How well do first-principles methods describe C5H2Cl3N (P21/c)?

Volume. Experiment gives 15.49 Å³/atom (298 K, diffraction). Calculations give 14.37 Å³/atom with r2SCAN+rVV10.